| compound | symmetry | system | theory | remark | result | experimental value |
|---|---|---|---|---|---|---|
| tantalum monoboride | - | (001) film, with a thickness of about 8 Å | PBEsol | - | work function φ 3.7 eV | - |
| lautite (CuAsS) | - | (001)-oriented surface, d_slab = 8.0 Å | PBE+D4 | doubtful: it includes the strain energy of another functional's geometry | E_surf 1.3 J m-2 | - |
| Co | Fm-3m | - | PBEsol | - | C44 157.9 GPa; largest local spin magnetic moment μ_spin 1.604 Bohr magnetons; VRH Poisson's ratio 0.295; longitudinal wave velocity of the polycrystalline aggregate 6.335 km/s; polycrystalline transverse sound velocity 3.414 km/s; Debye temperature ΘD from the average sound velocity 520.4 K | C44 = 92 GPa (298 K), Poisson's ratio = 0.337 (β (fcc), 298 K), Debye temperature = 410 K (cubic); Co (P63/mmc): longitudinal speed of sound = 5.73 km/s (polycrystal), transverse speed of sound = 3.04 km/s (polycrystal); Co (cubic close-packed (fcc), nanocrystalline, Fm-3m): ordered moment = 1.8 μB (film, 21.6 nm, for Co, 300 K, SQUID magnetometry) |
| Hg3SeTe2 | P3m1 | (11-20) surface, 4.5 Å film | PBEsol | - | average nearest-neighbour interatomic distance 2.670 angstrom; film thickness t from the outermost nuclear positions 2.942 angstrom; shortest nearest-neighbor distance 2.585 angstrom | - |
| B2 Fe1 Ni1(100) surface | No. 31 | d_slab = 6.1 Å | PBE | doubtful | average nearest-neighbour interatomic distance 1.926 angstrom; film thickness t from the outermost nuclear positions 4.659 angstrom; shortest nearest-neighbor distance 1.787 angstrom | - |
| anticotunnite sodium sulphide(010) surface | - | d_slab = 6.5 Å | PET-OMAD-S (machine-learned potential) | - | E_surf 0.5 J m-2 | - |
| Se1 Te1 Zn2(112̄0) surface | No. 160 | d_slab = 6.2 Å | LDA | - | E_vac − E_CBM 3.9 eV | - |
| Ni2 Pd3 Pt1 Si3(010) surface | No. 38 | d_slab = 5.3 Å | PBEsol | - | work function φ 4.7 eV | - |
| C2 Mo2 P3 W3 | No. 156 | Ta_Mo defect (site 2 of 2), dopant: Ta, 25% | PBEsol+SOC | - | density of electronic states g(E) within roughly 0.4 eV on either side of the Fermi level 0.349 states/eV per atom | - |
| Mo2 N3 Zr1(010) surface | No. 36 | d_slab = 7.5 Å | r2SCAN | - | work function φ 4.1 eV | - |
| 15R-zinc sulphide | No. 160 | V_S⁰ defect (site 3 of 5), S-rich environment, 40 atoms per supercell | PBEsol | - | defect formation energy 3.7 eV | - |
| RuCuAl12 | Amm2 | Cd substituting for Al (next to 9 Al and 2 Ru), 1 in 48 | r2SCAN | - | average distance from the dopant site to its 11 nearest neighbors 2.919 angstrom; volume change per atom 0.834 % | - |